Computed values

With r2SCAN, we obtain for Ca3Pt7Al2 [#166] a formation energy per atom of -1.07 eV/atom.
With r2SCAN+rVV10, we obtain for PbSF [#64] a formation energy per atom of -1.48 eV/atom.
Calculations on Ca2PdCu [P21/m] with r2SCAN yield a formation energy per atom of -0.43 eV/atom.
With r2SCAN, we obtain for Pd2Cu3 [#12] a formation energy per atom of -0.10 eV/atom.
With r2SCAN, we obtain for La4RhPd2 [#8] a formation energy per atom of -0.69 eV/atom.
Calculations on L12 FePd3 [#221] with r2SCAN yield a formation energy per atom of -0.16 eV/atom. In experiments on it, the formation enthalpy is -63.99 kJ/mol, or -0.1658 eV/atom (high-temperature direct synthesis calorimetry).
Calculations on Nb3AlN [#63] with r2SCAN yield a formation energy per atom of -0.76 eV/atom.
With r2SCAN+U+rVV10, we obtain for TlPbCo2Cl8 [#148] a formation energy per atom of -0.99 eV/atom.